## FeCoPdNi (space group Pmmm)
MACE-MPA-0 (machine-learned potential) results
formation enthalpy: -0.01 eV atom⁻¹

## rock-salt InN (space group Fm-3m)
r2SCAN+rVV10 results
average volume per atom: 12.5 Å³/atom
lab value: InN (P63mc): volume 15.39 Å³/atom (diffraction)

## ZrTiO4 (space group I-4m2), -3% biaxial strain in the (001) plane
MACE-MPA-0+D3(BJ) (machine-learned potential) results
wavenumber of the lowest-lying optical phonon at the Brillouin zone centre (negative if imaginary): 34.67 1/cm

## In2Ga3N5 (space group R3m), +2% biaxial strain in the (0001) plane
DFT-PBEsol results
average volume per atom: 13.4 Å³/atom